Within r2SCAN, SrEu2Cl6 (I4/mmm) (remark: the magnetic order is undecided) is found to have a largest atomic moment of 6.91 μB, a magnetisation of 0.64 T and a lead of parallel spins over the best other order of 0.0 meV per magnetic atom.
TaTeSe (P-3m1) was studied in r2SCAN+D4, where its largest atomic moment equals 0.42 μB, its magnetisation equals 0.13 T, its size of the spin polarisation at Fermi level equals 22 % and its lead of parallel spins over the best other order equals 0.0 meV per magnetic atom.
V3Ni3Sb2Te (P3m1) was studied in r2SCAN, where its largest atomic moment equals 2.22 μB, its magnetisation equals 0.53 T, its size of the spin polarisation at Fermi level equals 100 % and its lead of parallel spins over the best other order equals 8 meV per magnetic atom.
Mn3Ti3O8 (R-3m) was studied in r2SCAN, where its largest atomic moment equals 4.11 μB, its magnetisation equals 0.22 T, its size of the spin polarisation at Fermi level equals 100 % and its lead of parallel spins over the best other order equals -31 meV per magnetic atom.
Pb2FeOsO6 (I4mm) was studied in PBE, where its largest atomic moment equals 3.36 μB, its magnetisation equals 0.17 T and its lead of parallel spins over the best other order equals 18 meV per magnetic atom.
Experiment gives Sr2LaMn2O7 (bilayer Ruddlesden-Popper, tetragonal, type-A AFM, I4/mmm) an ordered moment of 2.63 μB (for Mn, 20 K, single crystal neutron diffraction). Sr2LaMn2O7 (I4mm) was studied in r2SCAN (remark: the magnetic order is undecided), where its largest atomic moment equals 2.97 μB, its magnetisation equals 0.55 T, its size of the spin polarisation at Fermi level equals 100 % and its lead of parallel spins over the best other order equals 2 meV per magnetic atom.
Within r2SCAN, Na2AgI4 (C2/m) is found to have a largest atomic moment of 0.21 μB, a magnetisation of 0.00 T and a lead of parallel spins over the best other order of -12 meV per magnetic atom.
BaFe3Hf4O12 (Im-3) was studied in r2SCAN+U, where its largest atomic moment equals 3.45 μB, its magnetisation equals 0.00 T and its lead of parallel spins over the best other order equals -2 meV per magnetic atom.
Eu2HF3 (P-62m) was studied in r2SCAN (remark: the magnetic order is undecided), where its largest atomic moment equals 6.76 μB, its magnetisation equals 1.86 T and its lead of parallel spins over the best other order equals 1 meV per magnetic atom.
Within r2SCAN, YMn2CP (Cmcm) is found to have a largest atomic moment of 2.40 μB, a magnetisation of 0.00 T, a size of the spin polarisation at Fermi level of 0.0 % and a lead of parallel spins over the best other order of -120 meV per magnetic atom.
Measurements on CaFeO3 (Pnma) find an ordered moment of 3.5 μB (for Fe, the larger of two Fe moments, in a spiral model, at 15 K, by neutron diffraction, on a powder). CaFeO3 (Im-3) was studied in PBEsol, where its largest atomic moment equals 2.44 μB, its magnetisation equals 0.73 T, its size of the spin polarisation at Fermi level equals 24 % and its lead of parallel spins over the best other order equals 18 meV per magnetic atom.
Within PBE, Y2MgMnO6 (P21/c) is found to have a largest atomic moment of 2.40 μB, a magnetisation of 0.00 T and a lead of parallel spins over the best other order of -3 meV per magnetic atom.
Within r2SCAN, Mn2NiGe2 (Pnma) is found to have a largest atomic moment of 3.56 μB, a magnetisation of 0.00 T, a size of the spin polarisation at Fermi level of 0.0 % and a lead of parallel spins over the best other order of -4.1 meV per magnetic atom.
Li2Mg2V3F12 (P-31m) was studied in r2SCAN+U (remark: the magnetic order is undecided), where its largest atomic moment equals 2.26 μB, its magnetisation equals 0.16 T and its lead of parallel spins over the best other order equals -154 meV per magnetic atom.
NpPuAs3Te (P21/m) was studied in r2SCAN (remark: the magnetic order is undecided), where its largest atomic moment equals 4.80 μB, its magnetisation equals 0.39 T, its size of the spin polarisation at Fermi level equals 54 % and its lead of parallel spins over the best other order equals -5 meV per magnetic atom.
Rb2CrF6 (I4/mmm) was studied in PBE, where its largest atomic moment equals 1.57 μB, its magnetisation equals 0.00 T and its lead of parallel spins over the best other order equals 0.0 meV per magnetic atom.